DFT results

Na2TiCrO6 [P4/mmm, no. 123] | DFT-r2SCAN | density of states N(E) averaged over approximately EF ± 0.2 eV: 0.242 states/eV per atom
ScTaO4 [I41/a] | DFT-PBE | formation energy per atom: -3.13 eV per atom
wurtzite GaN, +1% biaxial strain parallel to (0001) | GLLB-SC | orientationally averaged effective hole mass (harmonic average): 0.453 m0 [observed: unstrained GaN (wurtzite, P63mc): hole mass = 0.8 m_e]
ZrSnS2Se2 [P3m1] | PBE+D3(BJ) | electron effective mass m*: 0.51 m0
Pb2SnTiO6 [Fm-3m, no. 225], at 1.5 gigapascals | DFT-PBEsol | unit cell dimension a: 7.969 angstrom | theoretical density: 8.884 g/cm3 | average nearest-neighbor distance ⟨dNN⟩: 2.128 angstrom | distance from tin to the closest atom in its first coordination shell: 2.041 angstrom | distance from tin to the furthest atom in its first coordination sphere: 2.041 angstrom | relative volume change: -0.826 %
PbGeO2 [P4/nmm, no. 129] | LAK (remark: doubtful: it includes the strain energy of another functional's geometry) | formation energy per atom: -1.23 eV per atom
Si3C [P-3m1, no. 164] | DFT-PBEsol (remark: doubtful: it includes the strain energy of another functional's geometry) | formation energy per atom: 0.88 eV per atom
MoAg [Cmme, no. 67] | DFT-PBE | formation energy per atom: 0.26 eV per atom
YLuSi2O7 [C2, no. 5], in the LuInSi2O7 lattice | DFT-PBEsol | electron effective mass m*: 0.50 m0
Cd2HgSe3 [P3m1, no. 156] | DFT-PBE | bulk modulus B: 45 GPa
NaLiNb2O6 [R3, no. 146] | DFT-PBE | cell volume per atom: 11.8 Å³/atom
Ti2Ag [I4/mmm, no. 139], at 1.5 gigapascals | DFT (LDA) | cell volume per atom: 15.9 Å³/atom
InGaP2 [P3m1, no. 156], +2.4% biaxial strain parallel to (0001) | DFT-r2SCAN | cell volume per atom: 23.8 Å³/atom
beta-LiAl [Fd-3m], +2% biaxial strain in the (111) plane, other dimensions held | MACE-MPA-0 (machine-learned potential) | frequency of the lowest Γ-point optical mode (negative values denote imaginary frequencies): 232.7 cm-1
CrTiCN [R3m, no. 160], -3% biaxial strain parallel to (0001) | DFT-r2SCAN | density of states N(E) averaged over approximately EF ± 0.2 eV: 0.478 states/eV per atom | Fermi velocity averaged over the Fermi surface: 3.502 10⁵ m/s | spin polarisation of the electronic states near the Fermi level: 45.50 %
La3GdO6 [P3m1, no. 156] | SCAN | magnetization M: 0.70 μ_B/atom
Sn5C4Ge [R3m, no. 160] | PET-MAD-S 1.6 (machine-learned potential) | GH: 53.99 GPa | Young's modulus E in the Hill approximation: 138.5 GPa | elastic modulus C11: 187.7 GPa | elastic modulus C12: 63.91 GPa | elastic modulus C13: 59.38 GPa | elastic modulus C33: 215.2 GPa
antifluorite Mg2Sn | DFT-r2SCAN | cell volume per atom: 25.6 Å³/atom [observed: volume = 25.80 Å³/atom (diffraction)]
NbW2MoS8 [P3m1], -1% biaxial strain in the (0001) plane | r²SCAN+D3(BJ) | unit cell dimension a: 3.176 angstrom | c: 24.65 angstrom | theoretical density: 6.269 g/cm3 | average nearest-neighbor distance ⟨dNN⟩: 2.412 angstrom | distance from tungsten to the closest atom in its first coordination shell: 2.406 angstrom | distance from tungsten to the furthest atom in its first coordination sphere: 2.406 angstrom
beta-Sn3N4 | DFT-PBEsol | GH: 32.15 GPa | Young's modulus E in the Hill approximation: 88.13 GPa | elastic modulus C11: 143.0 GPa | elastic modulus C12: 106.3 GPa | elastic modulus C13: 69.96 GPa | elastic modulus C33: 256.5 GPa [observed: Sn3N4 (γ, spinel, Fd-3m): shear modulus = 64 GPa (nanoindentation)]
TaNbW2S8 [Cmmm, no. 65], [001], [100] shear strain component = +4.5% | PET-OMat-S (machine-learned potential) | energy relative to the unstrained structure: 8.349 meV atom⁻¹ | shear stress: 3.015 GPa
AuFeV2O8 [P21/m] | PBE+U | formation energy per atom: -1.67 eV per atom
matlockite-type SrFBr [P4/nmm], -3% uniaxial strain along [110], other dimensions held | DFT-r2SCAN | energy relative to the unstrained structure: 6.391 meV atom⁻¹ | uniaxial stress (tension positive): -2.951 GPa
BaHI [P4/nmm, no. 129] | LDA (VWN) | orientationally averaged effective hole mass (harmonic average): 0.658 m0
Rb2PbO3 [Cmcm, no. 63] | DFT-PBE (remark: doubtful: it includes the strain energy of another functional's geometry) | formation energy per atom: -1.21 eV per atom
Hf3Ti2N5 [C2/m, no. 12] | DFT-PBE | density of states N(E) averaged over approximately EF ± 0.2 eV: 0.396 states/eV per atom
K3Cl2Br [P-3m1], +2% biaxial strain in the (0001) plane | PBE+D3(BJ) | electron effective mass m*: 0.38 m0
Ti3Nb2Al3 [P63/mcm, no. 193], -1.5% biaxial strain parallel to (10-10) | PET-MAD-S 1.6 (machine-learned potential) | energy relative to the unstrained structure: 5.416 meV atom⁻¹ | average in-plane stress (σxx + σyy)/2 (tensile > 0): -3.275 GPa
SrNi2BiP [I4mm, no. 107] | DFT-PBEsol | cell volume per atom: 19.6 Å³/atom
MgSiP2 [P3m1, no. 156] | DFT-r2SCAN | density of states N(E) averaged over approximately EF ± 0.2 eV: 0.080 states/eV per atom
Cr2HfAlN4 [P2/m] | revPBE | magnetization M: 0.64 μ_B/atom
NaNiO2 [P21/c, no. 14], +3% biaxial strain parallel to (001) | PET-OMat-S (machine-learned potential) | cell volume per atom: 10.6 Å³/atom [observed: unstrained NaNiO2 (C2/m): volume = 9.98 Å³/atom (diffraction)]